Computed values

CdI2-type magnesium diiodide [P$\bar{3}$m1] by BLYP (remark: it relaxed far from the starting structure) → V/N 64 Å³ per atom; vs expt.: volume = 34.18 Å³/atom (150 K, diffraction)